Computed values

## Be$_3$ZnSe$_4$ [P$\bar{4}$3m, cubic], external pressure of 4 GPa
PBEsol results
lowest zone-centre optic mode frequency (negative when imaginary): 98.67 cm⁻¹
mean clamped-ion dielectric constant: 6.462
average lattice thermal conductivity at 300 K: 33.20 W/mK
Tr(κ$_L$)/3 at 300 K with zero isotopic mass variance: 38.45 W/mK
zero-frequency electronic refractive index (directional average): 2.542
n$_e$ − n$_o$: 0.000

## zinc-blende HgTe, +2.4% (001) biaxial strain, out-of-plane dimension fixed
PBEsol results
lowest zone-centre optic mode frequency (negative when imaginary): 96.69 cm⁻¹

## CdSc2S4 [P-42m]
HSE03 results
lowest zone-centre optic mode frequency (negative when imaginary): 73.43 cm⁻¹

## WO3 [Pbcm]
PBEsol results
lowest zone-centre optic mode frequency (negative when imaginary): -25.40 cm⁻¹

## 1T-PdSe2 [P-3m1], at 10 GPa
HSE06 results
lowest zone-centre optic mode frequency (negative when imaginary): 132.8 cm⁻¹

## CdZnTe$_2$ [Pmn2$_1$, orthorhombic]
PBEsol results
lowest zone-centre optic mode frequency (negative when imaginary): 27.54 cm⁻¹
average lattice thermal conductivity at 300 K: 4.565 W/mK
Tr(κ$_L$)/3 at 300 K with zero isotopic mass variance: 4.644 W/mK
measured: Cd0.5Zn0.5Te (alloy, F-43m): thermal conductivity 2.473 W/(m K) (295 K, photopyroelectric diffusivity and effusivity)

## CdSn$_2$I$_6$ [C2/m, monoclinic], uniaxial strain ε = -1% along [100]
rVV10 results
lowest zone-centre optic mode frequency (negative when imaginary): 18.47 cm⁻¹

## Hf$_2$ZrSnSe$_8$ [C2/m, monoclinic]
rVV10 results
lowest zone-centre optic mode frequency (negative when imaginary): 25.69 cm⁻¹

## Ga4AlBAs6 [P3m1]
GFN1-xTB (tight binding) results
lowest zone-centre optic mode frequency (negative when imaginary): 31.64 cm⁻¹

## BaSrCu$_2$S$_2$F$_2$ [P4mm, tetragonal], [110], [001] shear strain component = +2.4%
PBEsol results
lowest zone-centre optic mode frequency (negative when imaginary): 65.91 cm⁻¹
mean clamped-ion dielectric constant: 5.701
zero-frequency electronic refractive index (directional average): 2.388

## YNiSi [P4/nmm, tetragonal]
PET-OMat-S (machine-learned potential) results
lowest zone-centre optic mode frequency (negative when imaginary): 120.9 cm⁻¹

## MgHg$_4$Se$_4$Te [I$\bar{4}$m2, tetragonal]
PBEsol results
lowest zone-centre optic mode frequency (negative when imaginary): 15.98 cm⁻¹